Simulation summary

We ran HSE06 on NbSTe [P-6m2] and found that its calculated band gap is 0.00 eV.

When an isolated sheet of BiSb₃Se₂Te₄ (uniaxial strain of -0.8% in the sheet plane, transverse to the shortest primitive vector) is calculated with PBE, the calculated band gap is 0.69 eV.

We ran PBEsol on fluorite-type Al₂Cu and found that its bulk modulus is 102 GPa. Measurements on Al2Cu (I4/mcm) find a bulk modulus of 113.4 GPa (4.2 K, ultrasonic pulse-echo).

We ran PET-MAD-S 1.6 (machine-learned potential) on rhombohedral SbAlNP [No. 160] and found that its elastic constant C44 is 27.99 GPa.

We ran PBEsol on rhombohedral Hg₆PAs₃ [No. 166] and found that its volume is 25.6 Å³/atom.

We ran LDA on monoclinic Y₆ScInN₈ [No. 12] (-2.4% [001] uniaxial strain) and found that its longest distance from N to its first shell of neighbours is 2.414 Å and its mean transverse strain is 0.588 %.

We ran PBEsol on CdHgO2 [P4/mmm] and found that its density of states within about 0.2 eV of the Fermi level is 0.170 states/eV per atom and its mean Fermi velocity is 3.678 10⁵ m/s.

We ran SevenNet-0 (machine-learned potential) on monoclinic CoIrNi₂CuAl₅ [No. 6] and found that its energy of formation is -0.64 eV/atom.

We ran SevenNet-l3i5 (machine-learned potential) on trigonal SnTi₃O₈ [No. 156] and found that its energy of formation is -2.60 eV/atom.

When monoclinic Al₅InGa₂Sb₂As₆ [No. 6] (-1% [010] uniaxial strain) is calculated with PBEsol, the longest distance from In to its first shell of neighbours is 2.776 Å and the mean transverse strain is 0.256 %.

We ran RPBE on 4H-SiC (+1.6% equibiaxial strain in (0001)) and found that its volume is 11.0 Å³/atom. Experiment gives unstrained SiC (R3m) a volume of 10.33 Å³/atom (diffraction).

When trigonal CoPt₂Ni [No. 156] (-3% equibiaxial strain in (0001)) is calculated with PBEsol, the net moment is 0.77 μB/atom.